DFT results

PBEsol, harmonic gives GeP3 (R-3m) a lowest Γ-point optical phonon frequency (PBEsol, negative if imaginary) of 101 cm-1, a highest zone-centre vibrational frequency in PBEsol neglecting LO–TO splitting of 388 cm-1, a lowest phonon frequency at cell-doubling q-points (PBEsol, negative if imaginary) of 76 cm-1, a most negative imaginary-mode wavenumber calculated with the PBEsol functional (0 if none) of 0 cm-1, a maximum phonon frequency (PBEsol) of 417 cm-1 and a PBEsol mean phonon frequency ⟨ω⟩ of 240 cm-1.
PBEsol, harmonic predicts that NaAu2 (Fd-3m) (element: Au) has a lowest Γ-point optical phonon frequency (PBEsol, negative if imaginary) of 60 cm-1, a highest zone-centre vibrational frequency in PBEsol neglecting LO–TO splitting of 209 cm-1, a lowest phonon frequency at cell-doubling q-points (PBEsol, negative if imaginary) of 34 cm-1, a most negative imaginary-mode wavenumber calculated with the PBEsol functional (0 if none) of 0 cm-1, a maximum phonon frequency (PBEsol) of 209 cm-1 and a PBEsol mean phonon frequency ⟨ω⟩ of 110 cm-1.
PBEsol, harmonic predicts that NaLi3F4 (R-3m) has a lowest Γ-point optical phonon frequency (PBEsol, negative if imaginary) of 117 cm-1, a highest zone-centre vibrational frequency in PBEsol neglecting LO–TO splitting of 589 cm-1, a lowest phonon frequency at cell-doubling q-points (PBEsol, negative if imaginary) of 61 cm-1, a most negative imaginary-mode wavenumber calculated with the PBEsol functional (0 if none) of 0 cm-1, a maximum phonon frequency (PBEsol) of 599 cm-1 and a PBEsol mean phonon frequency ⟨ω⟩ of 285 cm-1.
PBEsol, harmonic gives AlB2-type LuB2 (P6/mmm) a lowest Γ-point optical phonon frequency (PBEsol, negative if imaginary) of 362 cm-1, a highest zone-centre vibrational frequency in PBEsol neglecting LO–TO splitting of 700 cm-1, a lowest phonon frequency at cell-doubling q-points (PBEsol, negative if imaginary) of 129 cm-1, a most negative imaginary-mode wavenumber calculated with the PBEsol functional (0 if none) of 0 cm-1, a maximum phonon frequency (PBEsol) of 732 cm-1 and a PBEsol mean phonon frequency ⟨ω⟩ of 420 cm-1.
PBEsol, harmonic gives BaAuSnBi (Cmcm) a lowest Γ-point optical phonon frequency (PBEsol, negative if imaginary) of -22 cm-1, a highest zone-centre vibrational frequency in PBEsol neglecting LO–TO splitting of 159 cm-1, a lowest phonon frequency at cell-doubling q-points (PBEsol, negative if imaginary) of -12 cm-1, a most negative imaginary-mode wavenumber calculated with the PBEsol functional (0 if none) of -22 cm-1 and a maximum phonon frequency (PBEsol) of 159 cm-1.
PBEsol, harmonic predicts that HfAuGa (P-6m2) (element: Au) has a lowest Γ-point optical phonon frequency (PBEsol, negative if imaginary) of 84 cm-1, a highest zone-centre vibrational frequency in PBEsol neglecting LO–TO splitting of 228 cm-1, a lowest phonon frequency at cell-doubling q-points (PBEsol, negative if imaginary) of 54 cm-1, a most negative imaginary-mode wavenumber calculated with the PBEsol functional (0 if none) of 0 cm-1, a maximum phonon frequency (PBEsol) of 241 cm-1 and a PBEsol mean phonon frequency ⟨ω⟩ of 131 cm-1.
PBEsol, harmonic predicts that L12 YAl3 (Pm-3m) (element: Al) has a lowest Γ-point optical phonon frequency (PBEsol, negative if imaginary) of 184 cm-1, a highest zone-centre vibrational frequency in PBEsol neglecting LO–TO splitting of 299 cm-1, a lowest phonon frequency at cell-doubling q-points (PBEsol, negative if imaginary) of 108 cm-1, a most negative imaginary-mode wavenumber calculated with the PBEsol functional (0 if none) of 0 cm-1, a maximum phonon frequency (PBEsol) of 307 cm-1 and a PBEsol mean phonon frequency ⟨ω⟩ of 213 cm-1.
PBEsol, harmonic gives BaIr2Al9 (P6/mmm) (element: Al) a lowest Γ-point optical phonon frequency (PBEsol, negative if imaginary) of 34 cm-1, a highest zone-centre vibrational frequency in PBEsol neglecting LO–TO splitting of 522 cm-1, a lowest phonon frequency at cell-doubling q-points (PBEsol, negative if imaginary) of 45 cm-1, a most negative imaginary-mode wavenumber calculated with the PBEsol functional (0 if none) of 0 cm-1, a maximum phonon frequency (PBEsol) of 538 cm-1 and a PBEsol mean phonon frequency ⟨ω⟩ of 214 cm-1.
PBEsol, harmonic gives CsPbClF2 (P4mm) a lowest Γ-point optical phonon frequency (PBEsol, negative if imaginary) of 60 cm-1, a highest zone-centre vibrational frequency in PBEsol neglecting LO–TO splitting of 149 cm-1, a lowest phonon frequency at cell-doubling q-points (PBEsol, negative if imaginary) of 14 cm-1, a most negative imaginary-mode wavenumber calculated with the PBEsol functional (0 if none) of 0 cm-1, a maximum phonon frequency (PBEsol) of 377 cm-1 and a PBEsol mean phonon frequency ⟨ω⟩ of 117 cm-1.
PBEsol, harmonic gives ThTiO4 (I41/a) a lowest Γ-point optical phonon frequency (PBEsol, negative if imaginary) of 112 cm-1, a highest zone-centre vibrational frequency in PBEsol neglecting LO–TO splitting of 740 cm-1, a lowest phonon frequency at cell-doubling q-points (PBEsol, negative if imaginary) of 50 cm-1, a most negative imaginary-mode wavenumber calculated with the PBEsol functional (0 if none) of 0 cm-1, a maximum phonon frequency (PBEsol) of 796 cm-1 and a PBEsol mean phonon frequency ⟨ω⟩ of 340 cm-1.
PBEsol, harmonic predicts that Tm2CuNiO6 (R3) has a lowest Γ-point optical phonon frequency (PBEsol, negative if imaginary) of 109 cm-1, a highest zone-centre vibrational frequency in PBEsol neglecting LO–TO splitting of 605 cm-1, a lowest phonon frequency at cell-doubling q-points (PBEsol, negative if imaginary) of 48 cm-1, a most negative imaginary-mode wavenumber calculated with the PBEsol functional (0 if none) of 0 cm-1, a maximum phonon frequency (PBEsol) of 610 cm-1 and a PBEsol mean phonon frequency ⟨ω⟩ of 325 cm-1.
PBEsol, harmonic gives double perovskite BaSmCo2O6 a lowest Γ-point optical phonon frequency (PBEsol, negative if imaginary) of 30 cm-1, a highest zone-centre vibrational frequency in PBEsol neglecting LO–TO splitting of 582 cm-1, a lowest phonon frequency at cell-doubling q-points (PBEsol, negative if imaginary) of -124 cm-1, a most negative imaginary-mode wavenumber calculated with the PBEsol functional (0 if none) of -124 cm-1 and a maximum phonon frequency (PBEsol) of 599 cm-1.
PBEsol, harmonic gives ZrVO3(PO4) (P-1) a lowest Γ-point optical phonon frequency (PBEsol, negative if imaginary) of 38 cm-1, a highest zone-centre vibrational frequency in PBEsol neglecting LO–TO splitting of 1165 cm-1, a lowest phonon frequency at cell-doubling q-points (PBEsol, negative if imaginary) of -21 cm-1, a most negative imaginary-mode wavenumber calculated with the PBEsol functional (0 if none) of -21 cm-1 and a maximum phonon frequency (PBEsol) of 1200 cm-1.
PBEsol, harmonic predicts that Lu3YMg2B4 (P-3m1) (element: Y) has a lowest Γ-point optical phonon frequency (PBEsol, negative if imaginary) of 21 cm-1, a highest zone-centre vibrational frequency in PBEsol neglecting LO–TO splitting of 745 cm-1, a lowest phonon frequency at cell-doubling q-points (PBEsol, negative if imaginary) of 9 cm-1, a most negative imaginary-mode wavenumber calculated with the PBEsol functional (0 if none) of 0 cm-1, a maximum phonon frequency (PBEsol) of 745 cm-1 and a PBEsol mean phonon frequency ⟨ω⟩ of 299 cm-1.
PBEsol, harmonic predicts that SrMgBiH (R-3m) (element: Sr) has a lowest Γ-point optical phonon frequency (PBEsol, negative if imaginary) of 52 cm-1, a highest zone-centre vibrational frequency in PBEsol neglecting LO–TO splitting of 1078 cm-1, a lowest phonon frequency at cell-doubling q-points (PBEsol, negative if imaginary) of 28 cm-1, a most negative imaginary-mode wavenumber calculated with the PBEsol functional (0 if none) of 0 cm-1, a maximum phonon frequency (PBEsol) of 1112 cm-1 and a PBEsol mean phonon frequency ⟨ω⟩ of 273 cm-1.
PBEsol, harmonic gives HfZr (P-6m2) a lowest Γ-point optical phonon frequency (PBEsol, negative if imaginary) of 69 cm-1, a highest zone-centre vibrational frequency in PBEsol neglecting LO–TO splitting of 199 cm-1, a lowest phonon frequency at cell-doubling q-points (PBEsol, negative if imaginary) of 47 cm-1, a most negative imaginary-mode wavenumber calculated with the PBEsol functional (0 if none) of 0 cm-1, a maximum phonon frequency (PBEsol) of 207 cm-1 and a PBEsol mean phonon frequency ⟨ω⟩ of 121 cm-1.
PBEsol, harmonic gives Sc2ON (R-3m) (element: Sc) a lowest Γ-point optical phonon frequency (PBEsol, negative if imaginary) of 239 cm-1, a highest zone-centre vibrational frequency in PBEsol neglecting LO–TO splitting of 544 cm-1, a lowest phonon frequency at cell-doubling q-points (PBEsol, negative if imaginary) of 145 cm-1, a most negative imaginary-mode wavenumber calculated with the PBEsol functional (0 if none) of 0 cm-1, a maximum phonon frequency (PBEsol) of 564 cm-1 and a PBEsol mean phonon frequency ⟨ω⟩ of 360 cm-1.
PBEsol, harmonic gives CsCl-type YZn a lowest Γ-point optical phonon frequency (PBEsol, negative if imaginary) of 148 cm-1, a highest zone-centre vibrational frequency in PBEsol neglecting LO–TO splitting of 148 cm-1, a lowest phonon frequency at cell-doubling q-points (PBEsol, negative if imaginary) of 42 cm-1, a most negative imaginary-mode wavenumber calculated with the PBEsol functional (0 if none) of 0 cm-1, a maximum phonon frequency (PBEsol) of 174 cm-1 and a PBEsol mean phonon frequency ⟨ω⟩ of 113 cm-1.
PBEsol, harmonic gives rhombohedral PrNiO3 a lowest Γ-point optical phonon frequency (PBEsol, negative if imaginary) of 83 cm-1, a highest zone-centre vibrational frequency in PBEsol neglecting LO–TO splitting of 601 cm-1, a lowest phonon frequency at cell-doubling q-points (PBEsol, negative if imaginary) of 65 cm-1, a most negative imaginary-mode wavenumber calculated with the PBEsol functional (0 if none) of 0 cm-1, a maximum phonon frequency (PBEsol) of 601 cm-1 and a PBEsol mean phonon frequency ⟨ω⟩ of 306 cm-1.
As measured, MgGeO3 (R-3) has a highest zone-centre phonon of 722 cm⁻¹ (powder, Raman and infrared spectroscopy). PBEsol, harmonic gives perovskite MgGeO3 a lowest Γ-point optical phonon frequency (PBEsol, negative if imaginary) of -59 cm-1, a highest zone-centre vibrational frequency in PBEsol neglecting LO–TO splitting of 738 cm-1, a lowest phonon frequency at cell-doubling q-points (PBEsol, negative if imaginary) of 73 cm-1, a most negative imaginary-mode wavenumber calculated with the PBEsol functional (0 if none) of -59 cm-1 and a maximum phonon frequency (PBEsol) of 778 cm-1.
PBEsol, harmonic gives chalcopyrite CuAlTe2 (element: Te) a lowest Γ-point optical phonon frequency (PBEsol, negative if imaginary) of 57 cm-1, a highest zone-centre vibrational frequency in PBEsol neglecting LO–TO splitting of 315 cm-1, a lowest phonon frequency at cell-doubling q-points (PBEsol, negative if imaginary) of 42 cm-1, a most negative imaginary-mode wavenumber calculated with the PBEsol functional (0 if none) of 0 cm-1, a maximum phonon frequency (PBEsol) of 330 cm-1 and a PBEsol mean phonon frequency ⟨ω⟩ of 159 cm-1.
PBEsol, harmonic gives Ti3Mo2Zn (P-3m1) a lowest Γ-point optical phonon frequency (PBEsol, negative if imaginary) of 150 cm-1, a highest zone-centre vibrational frequency in PBEsol neglecting LO–TO splitting of 298 cm-1, a lowest phonon frequency at cell-doubling q-points (PBEsol, negative if imaginary) of 76 cm-1, a most negative imaginary-mode wavenumber calculated with the PBEsol functional (0 if none) of 0 cm-1, a maximum phonon frequency (PBEsol) of 298 cm-1 and a PBEsol mean phonon frequency ⟨ω⟩ of 185 cm-1.
PBEsol, harmonic predicts that LiRaBr3 (Pm-3m) has a lowest Γ-point optical phonon frequency (PBEsol, negative if imaginary) of 30 cm-1, a highest zone-centre vibrational frequency in PBEsol neglecting LO–TO splitting of 284 cm-1, a lowest phonon frequency at cell-doubling q-points (PBEsol, negative if imaginary) of -49 cm-1, a most negative imaginary-mode wavenumber calculated with the PBEsol functional (0 if none) of -49 cm-1, a maximum phonon frequency (PBEsol) of 331 cm-1 and an octahedral tilt mode frequency (PBEsol, negative if imaginary) of -49 cm-1.
PBEsol, harmonic predicts that Tl2Ba2O3 (I213) has a lowest Γ-point optical phonon frequency (PBEsol, negative if imaginary) of 60 cm-1, a highest zone-centre vibrational frequency in PBEsol neglecting LO–TO splitting of 395 cm-1, a lowest phonon frequency at cell-doubling q-points (PBEsol, negative if imaginary) of 38 cm-1, a most negative imaginary-mode wavenumber calculated with the PBEsol functional (0 if none) of 0 cm-1, a maximum phonon frequency (PBEsol) of 457 cm-1 and a PBEsol mean phonon frequency ⟨ω⟩ of 159 cm-1.